## B2 RhGa [Pm-3m]
GGA-PBE results
lattice constant a: 3.038 Å
experiment: a = 3.01 Å (CsCl type)

## YbP [Fm-3m]
revPBE+D3 results
mean atomic volume: 20.8 Å^3/atom
experiment: volume = 21.39 Å³/atom (diffraction)

## yellow-phase CsPbI3
r²SCAN0 results
lattice constant a: 10.622 Å
unit cell dimension b: 4.832 Å
cell parameter along the c axis: 17.987 Å
experiment: a = 10.455, b = 4.801, c = 17.773 Å (powder X-ray diffraction, on the paper's own axes)

## β-Ga2O3 [C2/m]
GGA-PBEsol results
remark: of the electrons alone, at long wavelengths
refractive index: 2.04
birefringence Δn: 0.0277
experiment: refractive index = 1.93

## tetragonal BaMn2Sb2 [I4/mmm]
HSE results
Debye temp.: 203 K
experiment: Debye temperature = 202 K (tetragonal ThCr2Si2-type, calorimetric, heat capacity)

## D019 LaAl3
PBE0 results
formation energy: -0.55 eV/atom
experiment: formation enthalpy = -176 kJ/mol (powder, direct calorimetry)

## LiCrGe2O6 [P21/c]
revPBE+D3 results
bulk elastic modulus: 105 GPa

## D023 ZrAl3
MS2 results
formation energy: -0.51 eV/atom
experiment: formation enthalpy = -196 kJ/mol (Knudsen effusion)

## cubic FeAl2O4 [Fd-3m]
HSE results
polycrystalline shear modulus G: 86.7 GPa
E_iso: 228 GPa
isotropic transverse contraction ratio: 0.316
single-crystal elastic constant C11: 274 GPa
single-crystal elastic constant C12: 173 GPa
single-crystal elastic constant C13: 173 GPa
experiment: shear modulus = 84.5 GPa (hercynite, spinel, single crystal, 298 K), Poisson's ratio = 0.324 (spinel, 298 K, Hill average from single-crystal constants, ultrasonic pulse), C11 = 266 GPa (hercynite, spinel, single crystal, 298 K), C12 = 182.5 GPa (single crystal, MHz ultrasonics)

## cubic NaBrO3 [P213]
r²SCAN+rVV10 results
polycrystalline shear modulus G: 20.4 GPa
E_iso: 51.6 GPa
isotropic transverse contraction ratio: 0.267
single-crystal elastic constant C11: 70.7 GPa
single-crystal elastic constant C12: 20.1 GPa
single-crystal elastic constant C13: 20.1 GPa
experiment: shear modulus = 16.69 GPa (cubic, single crystal, 300 K, Hill average of single-crystal constants, adiabatic, ultrasonic pulse), Poisson's ratio = 0.265 (cubic, single crystal, 298 K, Hill average of single-crystal constants, adiabatic, ultrasonic pulse), C11 = 55.78 GPa (298 K, ultrasonic pulse superposition), C12 = 17 GPa (single crystal, 298 K, ultrasonic)

## Zn2In2S5 [R3m]
SCAN results
formation energy: -0.75 eV/atom

## cubic GaNb4S8 [F-43m]
B3LYP results
mean atomic volume: 20.2 Å^3/atom
experiment: volume = 19.14 Å³/atom (293 K, diffraction)

## monoclinic SrAl2O4 [P21], geometry: r2SCAN
PBE0 results
theoretical lowest direct bandgap: 6.78 eV
experiment: band gap = 6.5 eV

## A15 Nb3Pb [Pm-3n]
LDA results
magnetic moment: 0.00 μB/atom

## tetragonal YCrO4 [I41/amd]
PBE0 results
single-crystal elastic constant C33: 329 GPa
single-crystal elastic constant C44: 52.9 GPa
single-crystal elastic constant C66: 17.9 GPa

## CuSe3Br [Pmna]
PBE0 results
lattice constant a: 14.351 Å
unit cell dimension b: 4.920 Å
cell parameter along the c axis: 7.603 Å
experiment: a = 14.363, b = 4.488, c = 7.696 Å (diffraction, on the paper's own axes)